Simulation summary

Calculations on TaW7 (Cmmm) with MACE-MPA-0 (machine-learned potential) (remark: without LO-TO splitting) yield a highest-frequency Γ mode without LO–TO splitting of 201 1/cm.

With RPBE, we obtain for alpha-tin (remark: without LO-TO splitting) a highest-frequency Γ mode without LO–TO splitting of 171 1/cm. Experiment gives Sn (alpha-Sn, diamond structure, Fd-3m) a highest zone-centre phonon of 197 cm⁻¹ (film, Raman spectroscopy).

With DFT (r2SCAN), we obtain for anatase hafnia (No. 141) (remark: without LO-TO splitting) a highest-frequency Γ mode without LO–TO splitting of 655 1/cm. In experiments on HfO2 (P21/c), the highest zone-centre phonon is 773 cm⁻¹ (Raman scattering).

With DFT-PBEsol, we obtain for tetragonal ordered HgS0.5Te0.5 (No. 115) (remark: without LO-TO splitting) a highest-frequency Γ mode without LO–TO splitting of 214 1/cm.

Calculations on tetragonal potassium niobate (No. 99) (-2.25% uniaxial strain along [110]) with r²SCAN+D3(BJ)-ATM (remark: without LO-TO splitting) yield a highest-frequency Γ mode without LO–TO splitting of 633 1/cm. Experiment gives unstrained KNbO3 (orthorhombic perovskite, Amm2) a highest zone-centre phonon of 602 cm⁻¹ (ceramic, 300 K, Raman scattering).

With DFT-PBE, we obtain for trigonal Pb2SnSe3 (No. 164) (at 2 GPa) (remark: without LO-TO splitting) a highest-frequency Γ mode without LO–TO splitting of 155 1/cm.

Calculations on LiFeBiNbO6 (Pm) with CHGNet 0.3.0 (machine-learned potential) (remark: without LO-TO splitting) yield a highest-frequency Γ mode without LO–TO splitting of 724 1/cm.

Calculations on cubic MgCdAl4O8 (No. 216) with MACE-MPA-0 (machine-learned potential) (remark: without LO-TO splitting) yield a highest-frequency Γ mode without LO–TO splitting of 791 1/cm.